compound & space group & case & method & remark & result & observed \\
\hline
γ′-TaCo3 & - & - & SCAN & - & mean atomic volume 11 A^3/atom & volume 12.36 Å³/atom (diffraction) \\
BaAu2Al3 & P6/mmm & - & r²SCAN & - & e-ph resistivity at 300 K (I ∥ ab) 20.44 μΩ-cm; phonon-limited resistivity along the c axis at 300 K 11.19 μΩ-cm; λ_ep 0.499; electron mean free path (EMFP) at 300 K 9.676 nm & - \\
VWMo2Si8 & P4/mmm & - & HSE & - & elastic stiffness constant C33 530.9 GPa; elastic stiffness constant C44 220.5 GPa; Poisson's ratio ν_H in the Hill approximation 0.165; polycrystalline P-wave velocity 8.337 km/s; transverse elastic wave velocity in the polycrystal 5.280 km/s; Debye temperature from elastic constants 734.0 K & - \\
Ca3SnF2 & Cmcm & -0.8% biaxial strain in the (001) plane & r²SCAN & doubtful & mean electronic dielectric constant ε_∞ 9.123; long-wavelength index of refraction (isotropic average) 3.020 & - \\
TiPdSi & P-62m & - & SCAN+rVV10 & - & formation enthalpy -0.9 eV atom⁻¹ & - \\
ε-Ti2N & P42/mnm & -1.5% uniaxial strain along [110] & HSE & - & mean atomic volume 12 A^3/atom & unstrained Ti2N (P42/mnm): volume 12.37 Å³/atom (diffraction) \\
Ta4ZnPd5 & Cmmm & - & GGA-PBEsol & - & softest optical mode frequency at q = 0 (negative if unstable) 75.74 cm-1 & - \\
Cs3RbLi2P2 & Pm & uniaxially strained by -1.5% along [100] & PET-OMAD-S (machine-learned potential) & - & total energy per atom referenced to zero strain 0.287 meV atom⁻¹; stress along the uniaxial loading direction (positive for tension) -0.196 GPa & - \\
CdZn3Se4 & R3m & (11-20) plane strained biaxially by +1.2% & GGA-PBEsol & - & softest optical mode frequency at q = 0 (negative if unstable) 34.02 cm-1 & - \\
InGaS2Te & Cc & - & GGA-PBEsol & - & K_0 21 GPa & - \\
InGa4BP6 & P3m1 & - & GFN1-xTB (tight binding) & - & mean atomic volume 21 A^3/atom & - \\
PdS2F & C222_1 & - & GGA-PBEsol & - & mean atomic volume 16 A^3/atom & - \\
KNa3SiCN4 & Cm & - & r²SCAN & - & electron effective mass m* 0.58 m0 & - \\
Cu2Sn3 & P-3m1 & - & r2SCAN+SOC & - & density of states N(E) averaged over approximately E_F ± 0.2 eV 0.383 states/eV per atom & - \\
NaCuC2 & P4/mmm & (110) plane strained biaxially by +1% & r²SCAN & - & total energy per atom referenced to zero strain 2.558 meV atom⁻¹; average in-plane normal stress (+ tensile, − compressive) 2.344 GPa & - \\
weberite-type La3TaO7 & - & - & N12 & - & mean atomic volume 15 A^3/atom & - \\